Task: estimate the PBEsol result for GaAsP<sub>2</sub>Se<sub>6</sub> (P2<sub>1</sub>) (+1% isotropic strain within the (100) plane).
Answer: unit-cell edge length a 6.573 Å, b-axis length 7.498 Å, length of lattice vector c 9.793 Å, calculated density 4.684 g cm⁻³, ⟨d<sub>NN</sub>⟩ 2.293 Å and shortest Se–neighbor distance in the first coordination shell 2.150 Å

Task: estimate the PBEsol result for HfSnO<sub>4</sub> (P2<sub>1</sub>2<sub>1</sub>2).
Answer: average volume per atom 12.0 Å3/atom

Task: estimate the PET-OMat-S+D3(BJ) (machine-learned potential) result for MgSiN<sub>2</sub> (R3m) ((0001) in-plane biaxial strain of +3%, no out-of-plane cell relaxation) (remark: without LO-TO splitting).
Answer: highest Γ-point phonon frequency 1002 cm-1
Experimentally, unstrained MgSiN2 (wurtzite-derived orthorhombic, Pna21) has a highest zone-centre phonon of 1026 cm⁻¹ (powder, Raman).

Q: What does MACE-MPA-0 (machine-learned potential) give for Ga2AlP2As (I-4m2) (on the lattice of In2AlP2As)?
A: The bulk elastic modulus is 34 GPa.

Task: estimate the MACE-MPA-0 (machine-learned potential) result for Ta5N6 (P63/mcm).
Answer: E<sub>f</sub> -1.21 eV/atom

Q: What does EAM (force field) give for Fe2PtNi (Cmmm) (+1.5% biaxial strain in the (010) plane)?
A: The average volume per atom is 11.9 Å3/atom.

Q: What does LDA give for ScSb<sub>3</sub>Se<sub>3</sub>Te<sub>3</sub> (Cm)?
A: The theoretical band gap is 0.34 eV.

Q: What does PBE give for NbAl5 (R-3c)?
A: The calculated density is 3.845 g cm⁻³, the ⟨d<sub>NN</sub>⟩ is 2.754 Å, the unit-cell edge length a is 5.057 Å, the length of lattice vector c is 26.65 Å and the avg. NN distance at the Nb site (12 neighbors) is 2.847 Å.